First-principles data

Q: What does PBEsol give for Zn₃S₂Se (space group Imm2) (remark: without LO-TO splitting)?
A: The highest Γ-point phonon frequency is 325 cm⁻¹.

Task: estimate the PBEsol result for Al₃BP₄ (space group Pmm2) (remark: without LO-TO splitting).
Answer: highest Γ-point phonon frequency 645 cm⁻¹

Q: What does r2SCAN give for SrAg₄Sb₂ (space group R3̄m) (+3% [112̄0] uniaxial strain) (remark: without LO-TO splitting)?
A: The highest Γ-point phonon frequency is 135 cm⁻¹.

Task: estimate the r2SCAN result for lithium niobate-type MgTiO₃ (-1% [0001] uniaxial strain) (remark: without LO-TO splitting).
Answer: highest Γ-point phonon frequency 795 cm⁻¹
When unstrained MgTiO3 (R-3) is measured, the highest zone-centre phonon is 714 cm⁻¹ (powder, 293 K, Raman spectroscopy).

Task: estimate the PBEsol result for Ti₂CuPdGa₂ (space group P6̄m2) (remark: without LO-TO splitting).
Answer: highest Γ-point phonon frequency 302 cm⁻¹

Q: What does PBEsol give for CaAlAs (space group I4/mmm) (remark: without LO-TO splitting)?
A: The highest Γ-point phonon frequency is 268 cm⁻¹.

Task: estimate the HSE06 result for AuInSn₂ (space group P4/mmm) (remark: without LO-TO splitting).
Answer: highest Γ-point phonon frequency 106 cm⁻¹

Task: estimate the PBEsol result for Ti₂AuAg₃ (space group P4mm) (remark: without LO-TO splitting).
Answer: highest Γ-point phonon frequency 246 cm⁻¹

Task: estimate the PBEsol result for NiAs-type ScTe (+3% [112̄0] uniaxial strain) (remark: without LO-TO splitting).
Answer: highest Γ-point phonon frequency 225 cm⁻¹

Q: What does PET-OMat-S (machine-learned potential) give for NbCu (space group P2/m) (remark: without LO-TO splitting)?
A: The highest Γ-point phonon frequency is 242 cm⁻¹.

Task: estimate the PBEsol result for HfNi₂Si₂ (space group I4/mmm) (remark: without LO-TO splitting).
Answer: highest Γ-point phonon frequency 520 cm⁻¹

Task: estimate the rVV10 result for rock-salt PbSe (space group Fm-3m) (+2.25% shear strain between [110] and [001]) (remark: without LO-TO splitting).
Answer: highest Γ-point phonon frequency 47 cm⁻¹
In experiments on unstrained PbSe (NaCl type, Fm-3m), the zone-centre TO phonon is 44 cm⁻¹ (77 K).